Compound & Symmetry & Functional & Remark & E_form [eV atom⁻¹] & experiment \\
\hline
CuRb2S4V & Fddd, No. 70 & revPBE+D3 & - & -0.99 & - \\
CePt & Cmcm, No. 63 & HSEsol & - & -1.27 & formation enthalpy = -207.6 kJ/mol (298 K, high temperature calorimetry) \\
BO2Rb & R-3c, No. 167 & revTPSS & - & -2.26 & formation enthalpy = -971 kJ/mol (298 K) \\
GeIr & Pnma, No. 62 & PET-MAD (a learned potential that was trained on r2SCAN), at its own relaxed structure and not DFT's & - & -0.33 & formation enthalpy = -66.2 kJ/mol (by direct synthesis calorimetry) \\
dreyerite (BiO4V) & - & HSE06+D3 & - & -1.94 & - \\
lawrencite (Cl2Fe) & - & r2SCAN+D4 & - & -1.15 & formation enthalpy = -341.79 kJ/mol (298.15 K) \\
CoGe3La & I4mm, No. 107 & rev-vdW-DF2 & - & -0.64 & - \\
BrCuSe3 & Pmna, No. 53 & rev-vdW-DF2 & - & -0.13 & - \\
orthorhombic C3Fe7 & Pnma, No. 62 & r²SCAN & - & 0.19 & - \\
half-Heusler CoSbTi & F-43m, No. 216 & r²SCAN & - & -0.66 & - \\
Cs3Cu2I5 & Pnma & revTPSS & it relaxed far from the starting structure & -1.01 & - \\
GaNi2V & Fm-3m, No. 225 & PET-OMat (a learned potential that was trained on PBE), at its own relaxed structure and not DFT's & - & -0.28 & - \\
BaCuFSe & P4/nmm, No. 129 & PBE0 & - & -2.25 & - \\
cubic Cs2F6KMn & - & PBEsol & - & -2.71 & - \\
orthorhombic perovskite LaO3Sc & - & rVV10 & - & -3.76 & - \\
GeLi2PbS4 & I-42m, No. 121 & rVV10 & - & -0.89 & - \\